First-principles data

BCl$_2$F [Cmcm, no. 63], 6 GPa; PET-OMat-S+D3(BJ) (machine-learned potential); volume per atom: 16.3 Å3/atom
ClK$_2$O$_6$Sc [Fm-3m, no. 225]; DFT (PBEsol); volume per atom: 11.0 Å3/atom
GaGeMn [P4/nmm, no. 129]; DFT-LDA; volume per atom: 14.1 Å3/atom
Al$_2$AsGa$_3$Sb$_4$ [R3m, no. 160]; PET-MAD-S 1.6 (machine-learned potential); volume per atom: 28.0 Å3/atom
Ga$_4$HfSc$_3$Ta$_4$ [I4mm, no. 107], -3% strain applied along the [100] axis; DFT (PBEsol); volume per atom: 18.3 Å3/atom
TaZnBi [I4/mmm]; PET-OMat-S (machine-learned potential); volume per atom: 21.3 Å3/atom
WCl6 [R-3]; PET-OMAD-S+D3(BJ) (machine-learned potential); volume per atom: 23.4 Å3/atom [observed: volume = 25.50 Å³/atom (diffraction)]
Mg$_2$SSe$_3$Zn$_2$ [P3m1, no. 156], -2% strain applied along the [11-20] axis; r2SCAN+D3(BJ)-ATM; volume per atom: 23.2 Å3/atom
VF5 [P4/n], at 6 GPa; r2SCAN+D3(BJ); volume per atom: 10.8 Å3/atom [observed: VF5 (Pnma) at ambient pressure: volume = 14.16 Å³/atom (diffraction)]
Rh$_3$Sn [Fmmm, no. 69]; SCAN+rVV10; volume per atom: 14.9 Å3/atom
Sc4TiVCo6 [C2/m]; r2SCAN+rVV10 (remark: doubtful); volume per atom: 14.4 Å3/atom
4H-CSi, +2.4% strain applied along the [11-20] axis; DFT (PBEsol); volume per atom: 10.5 Å3/atom [observed: unstrained CSi (R3m): volume = 10.34 Å³/atom (diffraction)]
ZrAg2In [F-43m]; SCAN; volume per atom: 19.3 Å3/atom
Al$_2$AsBa$_2$P$_3$Sr [Cm, no. 8]; r2SCAN meta-GGA; volume per atom: 26.9 Å3/atom
AlInPSb [R3m, no. 160]; PET-OMat-S (machine-learned potential); volume per atom: 28.2 Å3/atom
kyawthuite (BiO$_4$Sb); SevenNet-l3i5 (machine-learned potential); volume per atom: 13.9 Å3/atom [observed: volume = 12.86 Å³/atom (293 K, diffraction)]